compound  symmetry  case  theory  remark  result  lab value
La2Rh2Ag  P2/m  (001)-plane biaxial strain: +1.2%  BEEF-vdW  -  density of states within about 0.2 eV of the Fermi level 0.600 states/eV per atom  -
ordered Cd0.5Zn0.5S  R3m  uniaxial strain ε = -1.6% along [0001]  HSE06 hybrid DFT  -  calculated band gap 2.5 eV  -
Ba3Ga2O6  I4/mmm  at the lattice parameters of Sr3Ga2O6  HSE06 hybrid DFT  -  calculated smallest direct gap 3.272 eV  -
La2MgZnN  P4/mmm  -  r2SCAN meta-GGA  -  energy of formation -0.7 eV per atom  -
MgVFe4  F-43m  -  PET-OMat-S (machine-learned potential)  -  bulk modulus 95 GPa  -
Sc2SbAsO6  R3m  +1.6% (10-10) biaxial strain, out-of-plane dimension fixed  r2SCAN meta-GGA  -  energy relative to the unstrained cell 4.412 meV/atom; mean in-plane stress, positive in tension 2.913 GPa  -
AuGaSnS4  I-4  at the lattice parameters of AgGaSnS4  r2SCAN meta-GGA  doubtful  mean electronic relative permittivity 7.353; long-wavelength refractive index (mean over directions) 2.712  -
SrAg2S2  P-3m1  -  DFT-LDA  -  mean electron mass 0.14 electron masses  -
lutetium tantalate  Cmcm  -  SevenNet-0 (machine-learned potential)  -  volume 16 Å³ per atom  LuTaO4 (P2/c): volume 11.92 Å³/atom (diffraction)
MgLa2Al  Fm-3m  -  SG4  without LO-TO splitting  top optical phonon 208 cm⁻¹  -
Zr2ReRh  P4/mmm  at the lattice parameters of Zr2FeRh  DFT-LDA  -  calculated band gap 0.0 eV  -
In4Al4NAs7  R3m  P = 3 GPa  r2SCAN meta-GGA  -  volume 23 Å³ per atom  -
In5B2Sb7  I-4m2  -  GGA-PBEsol  -  volume 29 Å³ per atom  -
In5Ga3Sb8  I-4m2  -  GGA-PBEsol  -  mean lattice thermal conductivity at 300 K 9.122 W/(m K); lattice thermal conductivity across the c axis at 300 K 8.960 W/(m K); lattice thermal conductivity along the c axis at 300 K 9.447 W/(m K); mean lattice thermal conductivity at 300 K with a single isotope of each element 9.172 W/(m K)  -
silylpotassium  P2_1/m  -  GGA-PBEsol  -  mean electron mass 0.96 electron masses  -
La2Rh4NiPdB2  I4/mmm  uniaxial strain ε = +3% along [001]  r2SCAN meta-GGA  without LO-TO splitting  top optical phonon 600 cm⁻¹  -
LuScAs2O8  I-4m2  -  GGA-PBEsol  -  mean electron mass 0.47 electron masses  -
Ti2MoSi6  C222  on the lattice of W2MoSi6  mBEEF  -  density of states within about 0.2 eV of the Fermi level 0.288 states/eV per atom  -
SrRhSi  P4/nmm  -  BEEF-vdW  -  density of states within about 0.2 eV of the Fermi level 0.519 states/eV per atom  -
iron monoboride  P-6m2  (11-20)-plane biaxial strain: +0.75%  HSE06 hybrid DFT  -  density of states within about 0.2 eV of the Fermi level 0.271 states/eV per atom; mean Fermi velocity 5.710 10⁵ m/s; energy relative to the unstrained cell 1.919 meV/atom; mean in-plane stress, positive in tension 5.209 GPa  -
Ta3Ni  P4/mmm  -  GGA-PBEsol  without LO-TO splitting  top optical phonon 188 cm⁻¹  -
AsTaO4  Cmc21  -  r2SCAN meta-GGA  -  calculated smallest direct gap 3.381 eV  -
ordered In0.25Ga0.75P0.5As0.5  P3m1  P = 1 GPa  r2SCAN meta-GGA  -  lowest optical phonon at the zone centre (negative if imaginary) 48.08 cm⁻¹  -
ordered Ta0.5Nb0.5SiC2  P3m1  -  rVV10  doubtful: the average over energy may be far from the value at the Fermi level itself, and can even change the other way  density of states within about 0.2 eV of the Fermi level 0.311 states/eV per atom  -
γ-cesium lead triiodide  -  uniaxial strain ε = -0.8% along [100]  r2SCAN+rVV10  -  calculated band gap 2.8 eV  -
ScAlPAs  R3m  -  PET-MAD-S 1.6 (machine-learned potential)  -  volume 24 Å³ per atom  -
CaHfGeO5  C2/c  -  MACE-MPA-0 (machine-learned potential)  -  volume 14 Å³ per atom  -
Rh3Ge2  P-3m1  -  r2SCAN meta-GGA  -  resistivity times mean free path, ρλ (along c) 14.43 10⁻¹⁶ Ω m²  -
BiF3  Cmcm  -  rVV10  without LO-TO splitting  top optical phonon 410 cm⁻¹  -
RuTiAl  I4mm  +6.75% [110]/[001] shear strain  AM05  -  density of states within about 0.2 eV of the Fermi level 1.217 states/eV per atom; mean Fermi velocity 1.757 10⁵ m/s; spin polarisation near the Fermi level -0.97 %; largest spin moment on one atom 0.208 μB  -
PbSn4SeTe4  I4mm  -  r2SCANh  doubtful  calculated band gap 0.5 eV  -
HfZrMoCu  P4mm  -  SCAN  -  density of states within about 0.2 eV of the Fermi level 0.835 states/eV per atom; mean Fermi velocity 4.040 10⁵ m/s  -